{"compound": "Ni4B3", "space_group": "Pnma", "experimental value": "volume = 8.36 Å³/atom (diffraction)", "method": "DFT (r2SCAN)", "V/N [Å3/atom]": 8.2}